Calculated properties

Task: estimate the LDA result for TlPS3 (Immm).
Answer: calculated smallest direct gap 1.347 eV

Q: What does LDA give for CdPbF6 (R-3) (on the lattice of MgPbF6)?
A: The calculated smallest direct gap is 2.356 eV.

Task: estimate the PBEsol+U result for CdO16W4Zn3 (P2) (+1% biaxial strain in the (100) plane).
Answer: calculated smallest direct gap 3.092 eV

Q: What does MGGAC give for Mg5Se4Te (Immm)?
A: The calculated smallest direct gap is 2.092 eV.

Q: What does DSH give for tialite (Al2O5Ti)?
A: The calculated smallest direct gap is 6.738 eV.

Q: What does LDA give for PbTe2Zn (P-4m2)?
A: The calculated smallest direct gap is 0.933 eV.

Task: estimate the TASK result for AlBN2 (R3m) (at 1.5 GPa).
Answer: calculated smallest direct gap 5.083 eV

Q: What does HSE06 give for In3Ga4P6As (R3m) (+3% biaxial strain in the (0001) plane, other dimensions held)?
A: The calculated smallest direct gap is 1.154 eV, the energy relative to the unstrained cell is 22.25 meV/atom and the mean in-plane stress, positive in tension is 4.831 GPa.

Q: What does mBEEF give for BaCaSe4Sr2 (P2/m) (-3% uniaxial strain along [100], other dimensions held)?
A: The calculated smallest direct gap is 2.780 eV.

Q: What does DD-RSH-CAM+SOC give for CdPb4S4Se (R3m)?
A: The calculated smallest direct gap is 0.461 eV.

Task: estimate the LDA result for GeSi (Pmma).
Answer: calculated smallest direct gap 0.475 eV

Task: estimate the HSE06 result for Cd4MgO5 (I-4).
Answer: calculated smallest direct gap 1.626 eV

Q: What does r2SCAN give for Cd3Hg2SSe4 (Imm2)?
A: The calculated smallest direct gap is 0.271 eV.

Q: What does PBEsol give for Cu2MgSeSiTe3 (Cm) (on the lattice of MgCu2SiSTe3)?
A: The calculated smallest direct gap is 0.829 eV.

Task: estimate the HSE06+D3(BJ) result for t-Se (+1.5% biaxial strain in the (0001) plane).
Answer: calculated smallest direct gap 1.975 eV
When unstrained Se (P3221) is measured, the smallest direct gap is 1.95 eV (at an unstated temperature).

Q: What does HSE06 give for Br6InRb2Sc (R-3)?
A: The calculated smallest direct gap is 3.363 eV.